First-principles data

At the r²SCAN level, RhAsS (F-43m) shows an average volume per atom of 17 A^3/atom.
At the optB86b-vdW level, marcasite-type RuSb2 (Pnnm) shows an average volume per atom of 22 A^3/atom. In experiments on it, the volume is 21.05 Å³/atom (diffraction).
At the GGA-PBE level, Cs2ThBr6 (Fm-3m) shows an average volume per atom of 43 A^3/atom.
According to r²SCAN, BeRh6As4 (P-6m2) has an average volume per atom of 15 A^3/atom.